Computed values

According to r²SCAN+rVV10, the monoclinic SiClF<sub>3</sub>(111) surface (No. 4) has a surface energy of 0.11 J/m².

According to r²SCAN, the trigonal ScCrTeO<sub>6</sub>(10-12) surface (No. 150) (remark: may be polar) has a surface energy of 1.45 J/m².

According to HSE06, tetragonal NH<sub>4</sub>AlF<sub>4</sub> (No. 135) has a calculated least direct gap of 9.45 eV.

At the r²SCAN+DMFT at 600 K with a fixed double counting, paramagnetic level, cubic MnCo (No. 221) shows a paramagnet's gap by DMFT of 0.0 eV, a largest instantaneous local moment along one axis by DMFT of 3.37 μB and a lasting local moment by DMFT of 3.10 μB.

At the r²SCAN, harmonic level, Zr5Sb4 (P63/mcm) shows a lowest optical phonon at Γ (negative if imaginary) by r2SCAN of 58 cm⁻¹, a highest phonon at Γ without the LO shift by r2SCAN of 252 cm⁻¹, a lowest phonon among the waves that double the cell (negative if imaginary) by r2SCAN of 44 cm⁻¹, a most imaginary phonon (negative, or 0 if there is none) by r2SCAN of 0 cm⁻¹, a top of the phonon spectrum by r2SCAN of 252 cm⁻¹ and a mean phonon frequency by r2SCAN of 139 cm⁻¹.

According to r²SCAN, IrGa2 (Cmcm) has a magnetic moment of 0.00 μB per atom.

According to r²SCAN, monoclinic Zr<sub>2</sub>ZnAs (No. 11) has a calculated band gap of 0.00 eV.

At the r²SCAN level, the orthorhombic Fe<sub>3</sub>B(120) surface shows a surface energy of 2.85 J/m².

At the r²SCAN disordered spins level, cubic Cu<sub>6</sub>InO<sub>8</sub> (No. 225) (transition: Curie) shows a mean-field Curie temperature from disordered spins of 126 K.

At the r²SCAN level, ZnRuO4 (P2/c) shows a formation energy of -1.12 eV per atom.

At the r²SCAN level, MnCo5 (Cmmm) shows a magnetic moment of 2.14 μB per atom.

According to HSE06, orthorhombic LiLa<sub>4</sub>NiO<sub>8</sub> (No. 65) has a calculated least direct gap of 3.73 eV, a density of 6.92 g/cm³ and an energy above competing phases of -19 meV/atom.

According to r²SCAN, Ti3Al2O (P4132) has a bulk modulus of 158 GPa.

According to HSE06, rhombohedral MgZr(BO<sub>3</sub>)<sub>2</sub> (No. 148) has a calculated least direct gap of 6.17 eV.

According to HSE06, rock-salt SrTe (Fm-3m) has a calculated band gap of 2.49 eV. Experiment gives it a smallest direct gap of 3.6 eV (optical spectroscopy).

At the HSE06 level, antifluorite Na<sub>2</sub>O shows a calculated band gap of 3.50 eV.